Simulation summary

Crystal	Space group	Case	Method	Remark	Calculated energy gap [eV]	measured
Ta₅Pt	C2/m, No. 12	+1.5% biaxial strain in the (100) plane, other dimensions held	HSE	-	0.00	-
ordered K₀.₅Li₀.₅BO₂	I-4, No. 82	-	DD-r²SCANH	-	9.82	-
AlBP₂	P3m1, No. 156	on the lattice of GaBP2	GGA-PBEsol	-	0.29	-
V2Nb2CN3	Amm2	-	HSE	-	0.00	-
Li2Al2SeS3	C2	-	HSE	-	4.36	-
ZnS	P63mc	+3% biaxial strain in the (0001) plane	HLE17	-	2.95	unstrained ZnS (phase not stated): band gap 3.68 eV (bulk, approximate value)
GaB₂NSb₂	P3m1, No. 156	on the lattice of GaB2NAs2	TASK	-	0.00	-
ordered La₃As₁.₅P₀.₅	Cm, No. 8	-	HISS	-	0.00	-
Ba₄Ge₃O₁₀	I4/mmm, No. 139	-	HSE	-	2.11	-
PbNb₂O₆	C2/m, No. 12	-	PBE0+SOC	-	4.33	-
VZn₃	Fm-3m, No. 225	-	HSE	-	0.00	-
Cs₂SbOF₅	I4mm, No. 107	on the lattice of Cs2BiOF5	GW (G₀W₀@r²SCAN)	-	6.88	-
CeAg2In	Fm-3m	-	PBEsol+D3	-	0.00	-
chalcopyrite AgAlS₂	-	at 1.5 GPa	HSE	-	2.92	AgAlS2 (I-42d) at ambient pressure: band gap 3.13 eV (single crystal, room-temperature gap)
SrCO₃	Imm2, No. 44	on the lattice of BaCO3	r²SCAN	-	4.40	-
YAg	P63/mmc	-	HSE	-	0.00	YAg (B2 (CsCl type), Pm-3m): band gap 0 eV (a metal, no gap)
tetragonal Mn₃Ga	-	+1% uniaxial strain along [001]	optB88-vdW	-	0.00	unstrained Mn3Ga (tetragonal DO22, I4/mmm): band gap 0 eV (a metal, no gap)
CdAs₂	I4₁22, No. 98	-0.75% uniaxial strain along [110]	HSE	-	0.88	unstrained CdAs2 (tetragonal, I4122): band gap 1.0 eV
InAlS₃	R3m, No. 160	+2.25% biaxial strain in the (0001) plane, other dimensions held	DFT-LDA	-	1.55	-
PtNiSe4	C2/m	-	DFT-LDA	-	0.00	-
Ti2SnN	R3m	-	r²SCAN+D3(BJ)	-	0.00	-
BSi₂As	I-42d, No. 122	-0.75% biaxial strain in the (001) plane	GW (G₀W₀@HSE06)	doubtful	0.76	-
CdB₂PbO₆	R-3, No. 148	-	revPBE0	-	3.66	-
Cd4HgSTe4	R3m	-	ωB97X	doubtful: the k-mesh, or the interpolation on it, may be too coarse	6.49	-